First-principles data

Crystal & Space group & Method & Computed band-gap energy [eV] & measured \\
\hline
Cs3 Ge4 Li1 & Pnma, No. 62 & HSE06 hybrid DFT & 1.63 & - \\
Co3 In3 Pd2 Ru1 Sc3 & Imm2, No. 44 & r2SCAN meta-GGA & 0.00 & - \\
O5 V2 & P4/n, No. 85 & r2SCAN meta-GGA & 1.34 & O5 V2 (Pmmn): band gap 2.2 eV (indirect) \\
BiGaZrO5 & Cc & r2SCAN+rVV10 & 3.57 & - \\
Al1 Cu1 O6 Sn2 & C2/m, No. 12 & r2SCAN+rVV10 & 0.06 & - \\
Ga1 Ge1 Mn4 & P4/nmm, No. 129 & r2SCAN meta-GGA & 0.00 & - \\
Cs2 O4 Ru1 & Pnma, No. 62 & HSE06 hybrid DFT & 2.70 & - \\
Ga1 Mg3 N3 & Cc, No. 9 & r2SCAN meta-GGA & 1.93 & - \\
Co1 Mn3 P3 & Pnma, No. 62 & r2SCAN+rVV10 & 0.00 & - \\
F6 Ga1 Mg1 N1 O1 & Ima2, No. 46 & HSE06 hybrid DFT & 4.66 & - \\
S1 Se1 Zr1 & P2$_{1}$/m, No. 11 & HSE06 hybrid DFT & 1.29 & S1 Se1 Zr1 (alloy, P-3m1): band gap 1.32 eV (optical absorption) \\
Li2 O9 Tc4 & P-3c1, No. 165 & HSE06 hybrid DFT & 2.81 & - \\